orthorhombic ZnBeO2 in Pmn21, under biaxial strain of -2% in the (001) plane / optB88-vdW / volume per atom 9.1 Å³/atom
La2Mn2I in P-6m2 / DFT-PBEsol / enthalpy of formation -0.45 eV/atom
Ni4GeSi3 in R3, +3% biaxial strain in the (10-10) plane, other dimensions held / DFT-PBE / average nearest-neighbor distance 2.409 Å / shortest bond length from Ge to its first coordination sphere 2.508 Å / longest Ge–neighbour distance in the first coordination sphere 2.593 Å
tetragonal Nb2TlCsO7 in P4/mmm, lattice parameters set to CsBiNb2O7 values / DFT-PBE (remark: doubtful) / D(E) averaged from about 0.4 eV below to about 0.4 eV above E_F 0.283 states/eV per atom
kutnahorite (MnCaC2O6), lattice parameters set to CaMgC2O6 values / B3LYP / total magnetic moment per atom 0.50 μB/atom
trigonal InBPAs in P3m1, under biaxial strain of +0.8% in the (10-10) plane / DFT-PBEsol / volume per atom 19.3 Å³/atom
InVC2 in R3m, +3% biaxial strain in the (11-20) plane / DFT-PBE / volume per atom 14.7 Å³/atom
orthorhombic ZnFeBaAs2 in Pnma / DFT-PBE / volume per atom 22.5 Å³/atom
trigonal AlSc2Y3N6 in P3m1, -1.2% [11-20] uniaxial strain / DFT-PBE / volume per atom 12.5 Å³/atom
tetragonal SnRuSr2O6 in I4/m / DFT-PBEsol / volume per atom 12.7 Å³/atom
cubic AlCuBaH6 in F-43m / DFT-PBEsol / calculated VBM–CBM gap 0.00 eV
hexagonal YB2 (yttrium diboride) in P6/mmm, lattice parameters set to MgB2 values / DFT-PBE / D(E) averaged from about 0.2 eV below to about 0.2 eV above E_F 0.409 states/eV per atom / average band velocity magnitude at E_F 5.556 10⁵ m/s / direction-averaged ω_p 6.230 eV / basal-plane Drude plasma energy ħω_p 6.437 eV / intraband plasma frequency ω_p (E ∥ c) 5.794 eV / direction-averaged resistivity scaling figure of merit (ρ_0λ) 7.703 10⁻¹⁶ Ω m²
monoclinic Mo2VHf in P2/m / DFT-r2SCAN / volume per atom 16.3 Å³/atom
hexagonal NiCsI3 in P63/mmc / DFT-PBE / harmonic mean of the directional hole effective masses 2.680 mₑ / highest spin moment of any atom 1.241 Bohr magnetons
Zn3Bi2S2Cl8 in C2/m / PBE+D3(BJ) / unit cell dimension a 12.39 Å / unit-cell parameter b 7.214 Å / c-axis length 8.980 Å / crystal density 4.502 g/cm3 / average nearest-neighbor distance 2.550 Å / angle β between the conventional lattice vectors a and c 117.9 deg
trigonal SnO2 (tin dioxide) in P3221 / PBE0 / calculated smallest valence-to-conduction band gap at the same k-point 4.136 eV [observed: SnO2 (P42/mnm): band gap 3.6 eV (300 K, optical)]
rhombohedral Al2Ga2AuCo in R-3m / DFT-PBEsol / D(E) averaged from about 0.2 eV below to about 0.2 eV above E_F 0.509 states/eV per atom
orthorhombic CaNaAsO4 in Pnma, under biaxial strain of +3% in the (001) plane / DFT-PBE (remark: without LO-TO splitting) / highest optical phonon frequency at Γ 820 1/cm
2H-AgCoO2 in P63/mmc, +2.25% biaxial strain in the (0001) plane, other dimensions held / DFT-r2SCAN / energy relative to the unstrained structure 13.63 meV/atom / direction-averaged in-plane stress σ_ip (positive for tension) 8.466 GPa
tetragonal AlSnCoRu in P4mm, lattice parameters set to RuCoGaAl values / TPSS / D(E) averaged from about 0.2 eV below to about 0.2 eV above E_F 0.305 states/eV per atom / average band velocity magnitude at E_F 4.549 10⁵ m/s / spin polarization near the Fermi level 11.08 % / highest spin moment of any atom 0.450 Bohr magnetons
Ca3ZrSn2O9 in Cmmm / DFT-PBE / electron band mass 0.30 mₑ
rhombohedral Fe2BiLaO6 in R3 / PET-OMat-S+D3(BJ) (machine-learned potential) / min. optical phonon freq. at Γ (imag. as negative) 91.32 1/cm
monoclinic Sn4CuAu3 in P2/m, -2% [001] uniaxial strain / DFT-r2SCAN / unit cell dimension a 5.482 Å / unit-cell parameter b 4.382 Å / c-axis length 7.270 Å / crystal density 10.74 g/cm3 / average nearest-neighbor distance 2.746 Å / shortest bond length from Sn to its first coordination sphere 2.750 Å
Sn2CO6 in C222 / DFT-PBE / calculated smallest valence-to-conduction band gap at the same k-point 1.596 eV
tetragonal Sn2PbSrO6 in P4/mmm / DFT-PBE (remark: doubtful) / harmonic mean of the directional hole effective masses 1.404 mₑ
cubic Ti2BiKO6 in Fm-3m, under an applied pressure of 4 GPa / DFT-r2SCAN / calculated smallest valence-to-conduction band gap at the same k-point 2.261 eV [observed: K0.5Bi0.5TiO3 (alloy, P4mm) at ambient pressure: optical gap 3.01 eV (ceramic, direct, UV-visible)]
WS3 in P6/mmm / DFT-PBE / bulk elastic modulus 73 GPa
tetragonal Zn2AgCo in P4/mmm, (001) biaxial strain, ε_∥ = +1%, ε_⊥ = 0 / WC / average band velocity magnitude at E_F 4.796 10⁵ m/s
monoclinic tungsten diphosphide, under an applied pressure of 6 GPa / DFT-r2SCAN / volume per atom 14.3 Å³/atom [observed: WP2 (C2/m) at ambient pressure: volume 14.60 Å³/atom (diffraction)]
Pt3NiGeSi3 in Pm, +3% uniaxial strain along [001], other dimensions held / DFT-PBEsol / D(E) averaged from about 0.2 eV below to about 0.2 eV above E_F 0.307 states/eV per atom / energy relative to the unstrained structure 10.23 meV/atom / uniaxial stress σ (positive in tension) 7.305 GPa
orthorhombic Zr2LaNaO6 in Pmma, Pmma-type order, 33% pairs of dissimilar atoms / SevenNet-0+D3(BJ) (machine-learned potential) / enthalpy of formation -3.25 eV/atom
hexagonal WAsBr in P-6m2 / MACE-MPA-0 (machine-learned potential) (remark: doubtful: it includes the strain energy of another functional's geometry) / enthalpy of formation 0.16 eV/atom